DFT results

According to hybrid DFT (HSE06), monoclinic CK2NiO7P (#11) has a sizes of the largest moments within atomic spheres (Ni) of 1.21 μB.
According to hybrid DFT (HSE06), HgNiPaSe3 (P-1) has a sizes of the largest moments within atomic spheres (Ni) of 0.95 μB.
According to hybrid DFT (HSE06), orthorhombic Cr2O8TcU (#65) has a sizes of the largest moments within atomic spheres (Cr) of 2.44 μB and a sizes of the largest moments within atomic spheres (Tc) of 0.63 μB.
According to hybrid DFT (HSE06), Mn3SnO8 (P2) has a sizes of the largest moments within atomic spheres (Mn) of 2.63 μB.
According to hybrid DFT (HSE06), monoclinic F5PtZn (#15) has a sizes of the largest moments within atomic spheres (Pt) of 0.50 μB.
At the hybrid DFT (HSE06) level, monoclinic CrFO (#11) shows a sizes of the largest moments within atomic spheres (Cr) of 2.48 μB.
At the hybrid DFT (HSE06) level, trigonal La2Mn3O9Sr (#165) shows a sizes of the largest moments within atomic spheres (Mn) of 3.30 μB.
According to hybrid DFT (HSE06), Fe2SnBr8 (C2/m) has a sizes of the largest moments within atomic spheres (Fe) of 3.88 μB and a sizes of the largest moments within atomic spheres (Br) of 0.17 μB.
At the hybrid DFT (HSE06) level, NaCl-type cerium nitride shows a sizes of the largest moments within atomic spheres (Ce) of 0.87 μB.
According to hybrid DFT (HSE06), low-temperature tetragonal (LTT) Nd2NiO4 (remark: 4f moments left out) has a sizes of the largest moments within atomic spheres (Ni) of 1.63 μB. In the lab, it shows an ordered moment of 1.59 μB (for Ni, at 1.5 K).
According to hybrid DFT (HSE06), monoclinic CdF8LiZn2 (#12) has a sizes of the largest moments within atomic spheres (Zn) of 0.13 μB and a sizes of the largest moments within atomic spheres (F) of 0.11 μB.
According to hybrid DFT (HSE06), orthorhombic Ba2MnO22Sr6Ti7 (#35) has a sizes of the largest moments within atomic spheres (Mn) of 3.96 μB.
According to hybrid DFT (HSE06), FePO4 (Pc) has a sizes of the largest moments within atomic spheres (Fe) of 3.89 μB and a sizes of the largest moments within atomic spheres (O) of 0.11 μB. When FePO4 (Pnma) is measured, the ordered moment is 4.15 μB (for Fe, at 2 K, by neutron diffraction, on a powder).
According to hybrid DFT (HSE06), monoclinic Cl6CoIrRb (#5) has a sizes of the largest moments within atomic spheres (Co) of 2.69 μB.
At the hybrid DFT (HSE06) level, hexagonal Cr2CuHO4 (#187) shows a sizes of the largest moments within atomic spheres (Cr) of 2.47 μB.
At the hybrid DFT (HSE06) level, tetragonal Ni2Se4W (#121) shows a sizes of the largest moments within atomic spheres (Ni) of 0.89 μB.